Computed values

| Formula | Symmetry | System | expt. | Method | Remark | Result |
|---|---|---|---|---|---|---|
| Ti2CoCu | P4/mmm | - | - | MACE-MPA-0 (machine-learned potential) | - | shear modulus (VRH average) 21.08 GPa; Hill-averaged Young's modulus 60.06 GPa; single-crystal elastic constant C11 147.8 GPa; single-crystal elastic constant C12 125.4 GPa; single-crystal elastic constant C13 126.3 GPa; single-crystal elastic constant C33 140.5 GPa |
| orthorhombic HfZrTi2N4 | Pmmm, No. 47 | - | - | PW91 | - | density of states within about 0.2 eV of the Fermi energy 0.397 states/eV per atom |
| tetragonal Sr2HfZrO6 | P4/m, No. 83 | - | - | PBE+U | - | theoretical band gap 3.44 eV |
| cubic TmHg | Pm-3m, No. 221 | - | volume 23.96 Å³/atom (diffraction) | DFT-PBE | - | average volume per atom 26.4 Å^3/atom |
| rhombohedral ZnPbCl6 | R-3, No. 148 | - | - | WC | - | CBM effective mass 0.55 m_0 |
| c-boron nitride | - | +2.4% [110] uniaxial strain | unstrained BN (F-43m): volume 5.91 Å³/atom (diffraction) | DFT-r2SCAN | - | average volume per atom 6.0 Å^3/atom |
| orthorhombic NbMo3Se8 | Pmm2, No. 25 | (001)-plane biaxial strain: -2.25% | - | GFN1-xTB (tight binding) | doubtful: it relaxed to a cell whose proportions differ from the given one's by over 8% | theoretical band gap 0.00 eV |
| SnGeSe2 | - | 2D sheet | - | PBE0@PBE | doubtful | E_vac − E_CBM 2.80 eV |